DFT results

When AlAs2B in Cm is calculated with DFT (PBEsol), the calculated band gap is 0.32 eV. We ran LAK on CaYSe2 in R-3m (+4.5% biaxial strain in the (0001) plane) and found that its calculated band gap is 0.00 eV. We ran DFT (PBEsol) on Hg4Mg2SeTe5 in Cm (remark: doubtful: the gap is so narrow that the bands may be crossed or inverted) and found that its calculated band gap is 0.02 eV. Measurements on BaZrN2 (P4/nmm) find a band gap of 1.97 eV (polycrystal, optical absorption edge). We ran AM05 on the barium zirconium nitride BaZrN2 in R-3m and found that its calculated band gap is 0.00 eV. When Br4Cl2Pb3 in P-3m1 is calculated with DFT-LDA, the calculated band gap is 2.36 eV. We ran HSE12s on SrCa7Ni4 in P1 (+3% biaxial strain in the (100) plane) and found that its calculated band gap is 0.00 eV. When the barium bismuth nitride BaBiN3 in Pm-3m is calculated with HSE06 hybrid DFT, the calculated band gap is 0.00 eV. We ran HSE06 hybrid DFT on the Li-Nb-Ir-Tl compound LiNbIrTl in F-43m and found that its calculated band gap is 1.36 eV. We ran HSE06 hybrid DFT on B2Fe2N3Y3 in I4/mmm (ferromagnetically ordered) and found that its calculated band gap is 0.00 eV. We ran DFT (PBEsol) on the Y-Au compound Y8Au in P-62m and found that its calculated band gap is 0.00 eV. We ran HSE12 on the lithium silver carbide LiAgC2 in P-6m2 (+1.5% isotropic strain within the (0001) plane) and found that its calculated band gap is 2.88 eV. In experiments on MoSSe (P3m1), the optical gap is 1.78 eV (film, 1 layer, 0 K, photoluminescence of the neutral exciton). We ran DFT-LDA on MoSSe in Cm and found that its calculated band gap is 0.81 eV.